| Formula | Symmetry | System | Functional | Remark | Result | measured |
|---|---|---|---|---|---|---|
| Hg4TeSSe2 | Pm | - | Stillinger-Weber (force field) | - | V/N 28.6 Å^3/atom | - |
| bcc Fe | Im-3m | +4.5% biaxial strain in the (111) plane | r2SCAN | - | net magnetization 2.62 μ_B/atom | unstrained Fe (Im-3m): saturation moment per atom 2.2 μB (bulk) |
| Pd5NiSi3 | Amm2 | - | MACE-MPA-0 (machine-learned potential) | - | lowest ω_opt(Γ) (< 0 if imaginary) 34.30 cm-1 | - |
| Sc3AlN4 (scandium aluminum nitride) | P3m1 | at the lattice parameters of In3AlN4 | HSE06 | - | calculated direct gap Eg,dir 4.243 eV | - |
| orthorhombic BaTiO3 | - | - | SevenNet-l3i5+D3(BJ) (machine-learned potential) | - | V/N 13.1 Å^3/atom | volume 12.87 Å³/atom (diffraction) |
| SnCdSe2 | P-6m2 | on the lattice of SnHgSe2 | LDA | doubtful | electronic density of states near the Fermi level (within about 0.2 eV) 0.056 states/eV per atom | - |
| ZrRe2O8 (zirconium rhenium oxide) | P-3m1 | - | PBE+D3(BJ) | without LO-TO splitting | highest-frequency Γ mode without LO–TO splitting 964 cm-1 | - |
| MnFeAlAs (manganese iron aluminum arsenide) | P2_1 | - | LAK | - | net magnetization 1.12 μ_B/atom | - |
| Pb2SSe | R-3m | - | PBE | - | bulk modulus K 50 GPa | - |
| TaIrAl2 | I-4m2 | +2.4% uniaxial strain along [110] | revTPSS | - | DOS(EF) 0.569 states/eV per atom; ⟨vF⟩ 3.423 10⁵ m/s | - |
| W2SSeTe2 | P3m1 | - | LDA | without LO-TO splitting | highest-frequency Γ mode without LO–TO splitting 396 cm-1 | - |
| Fe2IrPd5 intermetallic | I4/mmm | under 8 GPa pressure | MACE-MPA-0 (machine-learned potential) | - | V/N 14.1 Å^3/atom | - |